[optB86b-vdW] FeNbTe2Se2 [P-6m2]: V/N = 22.6 Å^3/atom
[DFT (PBEsol)] MoAs2 [C2/m], started as C2/m: length of lattice vector a = 9.046 angstrom, cell length b = 3.280 angstrom, c lattice constant = 7.681 angstrom, mass per unit volume = 8.202 g/cm³, mean NN distance = 2.535 angstrom, angle β between the conventional lattice vectors a and c = 119.1 deg; vs measured: a = 9.07, b = 3.3, c = 7.73 Å (powder, X-ray diffraction, on the paper's own axes)
[DFT-LDA] W3Ti [P2/m], -0.75% uniaxial strain along [001]: D(E) averaged from about 0.2 eV below to about 0.2 eV above EF = 0.832 states/eV per atom, energy difference ΔE with respect to the unstrained lattice = 0.750 meV per atom, axial stress under uniaxial loading (tensile positive) = -2.057 GPa
[r2SCAN meta-GGA] Sr2H3I [P-3m1], +2% uniaxial strain along [1-100], other dimensions held: calculated electronic band gap = 2.62 eV
[DFT (PBEsol)] NiPtGe3 [P3m1]: mass per unit volume = 9.742 g/cm³, mean NN distance = 2.473 angstrom, length of lattice vector a = 3.989 angstrom, c lattice constant = 5.835 angstrom, mean first-shell distance at the Ge site = 2.779 angstrom
[PW91] Mo2WTaN4 [P3m1]: D(E) averaged from about 0.2 eV below to about 0.2 eV above EF = 0.705 states/eV per atom
[vdW-DF2] Sn4Ag3Au [P2/m]: V/N = 28.0 Å^3/atom
[DFT (PBE)] Pb5SnSi2 [P3m1]: C33 = 59.04 GPa, C44 = 11.17 GPa